Task: estimate the hybrid DFT (HSE06) result for La2 Mn1 S5 Y1 (Cmc21, No. 36).
Answer: theoretical band gap Eg 0.00 eV

Task: estimate the hybrid DFT (HSE06) result for Ba3 Cd1 Ir1 O6 (R-3c, No. 167).
Answer: theoretical band gap Eg 1.27 eV

Q: What does hybrid DFT (HSE06) give for Br3 I1 Pd1 Rb2 (Amm2, No. 38)?
A: The theoretical band gap Eg is 2.16 eV.

Q: What does hybrid DFT (HSE06) give for Br1 Cl5 Cs2 Ir1 (I4mm, No. 107)?
A: The theoretical band gap Eg is 1.29 eV.

Task: estimate the hybrid DFT (HSE06) result for Mg1 Mo2 O10 P2 (P1, No. 1).
Answer: theoretical band gap Eg 1.97 eV

Task: estimate the DFT (r2SCAN) result for Ca1 Si1 (Cmcm, No. 63).
Answer: theoretical band gap Eg 0.00 eV

Q: What does hybrid DFT (HSE06) give for Ni1 O6 Pr2 Zr1 (P21/c, No. 14) (remark: 4f levels left out)?
A: The theoretical band gap Eg is 5.21 eV.

Task: estimate the hybrid DFT (HSE06) result for C14H10N2O2 (P-1, No. 2).
Answer: theoretical band gap Eg 2.46 eV

Q: What does r²SCAN+rVV10 give for B7 H8 O16 Sm1 (P-1, No. 2) (remark: 4f levels left out)?
A: The theoretical band gap Eg is 6.50 eV.

Task: estimate the hybrid DFT (HSE06) result for NiCr2GeO6 (R3).
Answer: theoretical band gap Eg 4.42 eV

Task: estimate the hybrid DFT (HSE06) result for rock-salt TlCl (Fm-3m).
Answer: theoretical band gap Eg 3.02 eV
In experiments on TlCl (Pm-3m), the band gap is 3.2 eV (single crystal, luminescence excitation spectra).

Q: What does r²SCAN+rVV10 give for Ag3 Cr1 Se4 (P-43m, No. 215)?
A: The theoretical band gap Eg is 0.00 eV.